Simulation summary

hexagonal BaCuSi [P6_3/mmc] was studied in DFT-PBEsol, where its density ρ equals 5.246 g/cm3, its mean nearest-neighbor separation equals 2.730 Å, its unit-cell parameter a equals 4.128 Å, its unit-cell edge length c equals 9.820 Å and its mean bond length between the Cu site and its 3 nearest neighbours equals 2.384 Å. MnAu9Ni2 [P4/mmm] was studied in PET-OMat-S (machine-learned potential) (remark: without LO-TO splitting), where its highest optical phonon frequency at Γ equals 158 cm-1. tetragonal TaV2Nb2Si10 [I4/mmm] was studied in optPBE-vdW, where its density of states within about 0.4 eV of the Fermi energy equals 0.387 states/eV per atom. tetragonal FeCo3Al2 [P4/mmm] (-0.5% uniaxial strain along [001]) was studied in DFT-PBEsol, where its cell volume per atom equals 11.2 Å³/atom. B19 TiPt [Pmma] (+2% biaxial strain in the (100) plane) was studied in DFT-r2SCAN, where its unit-cell parameter a equals 4.526 Å, its b equals 2.818 Å, its unit-cell edge length c equals 4.954 Å, its density ρ equals 12.77 g/cm3, its mean nearest-neighbor separation equals 2.723 Å and its shortest Pt–neighbor distance in the first coordination shell equals 2.723 Å. Measurements on TiPt (Pmma) find a = 4.592, b = 2.761, c = 4.838 Å (powder, on the paper's own axes). Within DFT-PBEsol, trigonal TaW2CN2 [P3m1] is found to have a cell volume per atom of 10.4 Å³/atom. orthorhombic Sc2AlN3 [Cmc2_1] was studied in HSEsol, where its computed direct band gap equals 1.825 eV. Within BEEF-vdW, GdCu2Ge2 [I4/mmm] is found to have a density of states within about 0.2 eV of the Fermi energy of 0.282 states/eV per atom, a spin polarization near the Fermi level of -14.26 % and a largest atomic spin magnetic moment of 6.751 μB. Within DFT-PBEsol, triclinic CuClI [P1] (P1 order with 50% unlike pairs) is found to have a cell volume per atom of 26.2 Å³/atom. cubic LiVRuSi [F-43m] (on the lattice of LiTaRuSi) was studied in DFT-HSE06, where its computed Eg equals 1.03 eV. CaTeO4 [I41/a] was studied in DFT-r2SCAN, where its elastic constant C33 equals 133.8 GPa, its elastic constant C44 equals 33.68 GPa, its ν_VRH equals 0.294, its longitudinal sound velocity vl (polycrystalline) equals 5.408 km s⁻¹, its polycrystalline shear wave velocity equals 2.920 km s⁻¹ and its θD^el equals 410.6 K. trigonal MnCu4In3 [P3m1] (on the lattice of AgCu4In3) was studied in DFT-r2SCAN, where its mean nearest-neighbor separation equals 2.645 Å and its mean bond length between the Mn site and its 12 nearest neighbours equals 2.821 Å. hexagonal MgIn2P2 [P6_3/mmc] was studied in DFT-r2SCAN, where its cell volume per atom equals 22.8 Å³/atom. In5As3S3 [Pmm2] was studied in DFT-HSE06, where its computed direct band gap equals 1.069 eV. Within DFT-PBEsol, hexagonal Pt5Cu [P-62m] is found to have a lowest q = 0 optical phonon frequency ν_opt (minus sign if imaginary) of 55.54 cm-1. tetragonal LaCoGeN [P4/nmm] was studied in N12, where its enthalpy of formation equals -0.86 eV per atom. tetragonal Mo4IrRhCu2 [P4/mmm] (-3% biaxial strain in the (001) plane) was studied in DFT-r2SCAN, where its cell volume per atom equals 13.7 Å³/atom. orthorhombic BAlPSb [Fmm2] was studied in DFT-PBEsol, where its cell volume per atom equals 18.9 Å³/atom. trigonal CoPt [P-3m1] was studied in PET-OMat-S (machine-learned potential), where its Hill shear modulus equals 77.12 GPa, its aggregate Young's modulus Y (VRH) equals 206.4 GPa, its elastic constant C11 equals 371.2 GPa, its elastic constant C12 equals 157.0 GPa, its elastic constant C13 equals 134.1 GPa and its elastic constant C33 equals 324.2 GPa. When CoPt (phase not stated) is measured, the Young's modulus is 196.13 GPa (tempered after quenching, partly ordered). rhombohedral HgPbSeTe [R3m] was studied in PET-OMat-S (machine-learned potential), where its cell volume per atom equals 38.4 Å³/atom. monoclinic CsNaLiSb [P2_1/m] was studied in DFT-PBEsol, where its lowest q = 0 optical phonon frequency ν_opt (minus sign if imaginary) equals 41.34 cm-1. Within DFT-PBEsol, Pb4BiSbBr2 [Imma] is found to have a density of states within about 0.4 eV of the Fermi energy of 0.283 states/eV per atom and an energy difference ΔE with respect to the P2/m ordered configuration of 66.10 meV atom⁻¹. cubic Bi2Ge2O7 [Fd-3m] (+1.2% uniaxial strain along [001]) was studied in DFT-r2SCAN, where its cell volume per atom equals 12.0 Å³/atom. Within DFT-PBEsol, monoclinic In4SiS4 [Cc] (-2% uniaxial strain along [010]) is found to have a maximum first-shell bond length around indium of 3.689 Å and an avg. transverse strain εT of 0.963 %. orthorhombic Li2Ba2AsBi [Ama2] was studied in BEEF-vdW, where its me* equals 0.36 m₀. Within DFT (LDA), tetragonal NbPd [P4/mmm] (remark: without LO-TO splitting) is found to have a highest optical phonon frequency at Γ of 218 cm-1. Within LDA+U, UO3 [Pm-3m] is found to have a ΔE (vs. P212121 phase) of 42.14 meV atom⁻¹. Within DFT-PBEsol, tetragonal Ba2AgLiTe2F2 [P-4m2] (+6.75% shear strain between [001] and [100]) is found to have a median optical transition energy of 4.782 eV, a total energy per atom referenced to zero strain of 10.00 meV atom⁻¹ and a shear stress τ of 1.990 GPa. orthorhombic RuPt4NiSi4 [Amm2] (+1% uniaxial strain along [100]) was studied in WC, where its computed Eg equals 0.00 eV. monoclinic PbMg2Zn2SeTe4 [Cm] was studied in DFT-PBEsol, where its harmonic mean of the directional hole effective masses equals 0.586 m₀. trigonal SrMnWO6 [P312] was studied in DFT-r2SCAN, where its enthalpy of formation equals -2.55 eV per atom. Within DFT-r2SCAN, orthorhombic MgLa2Co2 [Cmmm] (spins alternating (001) planes) is found to have a density of states within about 0.4 eV of the Fermi energy of 0.735 states/eV per atom and a largest atomic spin magnetic moment of 1.473 μB.